- TiRh₅ (No. 65), +1% uniaxial strain along [001]: PET-MAD-S 1.6 (machine-learned potential) volume per atom 14.0 Å³ per atom
- Cs₅AgCl₄ (No. 139), +1.6% uniaxial strain along [001]: PBEsol+D3(BJ) volume per atom 40.6 Å³ per atom
- Ti₄C₂SSe (No. 187): vdW-DF2 volume per atom 13.9 Å³ per atom
- ScGeSbS4 (R3m): r2SCAN+rVV10 volume per atom 22.5 Å³ per atom
- Mg₂TeO₅ (No. 63): DFT-HSE06 volume per atom 12.1 Å³ per atom
- NaCuGaBO₄ (No. 82): DFT-HSE06 volume per atom 10.1 Å³ per atom
- Mg₄Sn₃GeP₈ (No. 1): DFT-PBEsol volume per atom 24.1 Å³ per atom
- ceria (CeO₂) (No. 225), +1.5% biaxial strain in the (111) plane: PBEsol+D3(BJ) volume per atom 13.1 Å³ per atom [measured: unstrained CeO2 (Fm-3m): volume = 13.19 Å³/atom (295 K, diffraction)]